We ran MACE-MPA-0 (machine-learned potential) on HfNb3O8 (#65) (+1.6% uniaxial strain along [100]) and found that its strain energy per atom is 2.885 meV/atom and its uniaxial stress σ (positive in tension) is 4.676 GPa.

We ran PBEsol on Ga2AlPAs2 (Imm2) and found that its polycrystalline longitudinal sound velocity is 5.527 km/s, its transverse elastic wave velocity in the polycrystal is 3.176 km/s and its Debye temperature from elastic wave velocities is 375.4 K.

When Ga2NAs (#160) is calculated with PBEsol, the DOS within ~0.2 eV of E_F is 0.135 states/eV per atom.

We ran PBE on TaNbS5 (#38) (at 3 GPa) and found that its DOS within ~0.2 eV of E_F is 0.563 states/eV per atom.

When InGa6As7 (R3m) is calculated with PET-MAD-S 1.6+D3(BJ) (machine-learned potential) (remark: without LO-TO splitting), the top zone-centre optical mode is 280 1/cm.

We ran PBE+D3(BJ) on SrZrC2I2 (#8) (+1.6% biaxial strain in the (001) plane) and found that its DOS within ~0.2 eV of E_F is 0.337 states/eV per atom, its strain energy per atom is 3.125 meV/atom and its average of the two in-plane principal stresses (tension taken as positive) is 1.350 GPa.

We ran HSE06@PBE on LiNbWO6 (#146) and found that its calculated direct band gap is 4.576 eV.

When CuGaS2 (copper gallium sulfide) (#194) is calculated with PBEsol, the V/N is 19.0 A^3/atom. As measured, CuGaS2 (I-42d) has a volume of 18.75 Å³/atom (diffraction).

When an atomically thin sheet of InS (indium monosulfide) (+2.4% uniaxial strain along a shortest lattice vector, other dimensions held) is calculated with PBEsol, the calculated energy gap is 1.65 eV.

We ran PBEsol on ordered LiTa0.5Nb0.5O3 (#146) (+3.6% shear strain between [0001] and [1-100]) (remark: doubtful) and found that its directionally averaged hole effective mass (harmonic mean) is 1.764 mₑ.

When ordered TlCl0.5I0.5 (#38) is calculated with LDA, the V/N is 31.6 A^3/atom.

When ordered Sc0.8Ga0.2N (#12) is calculated with PET-MAD-S 1.6 (machine-learned potential), the compression modulus is 203 GPa.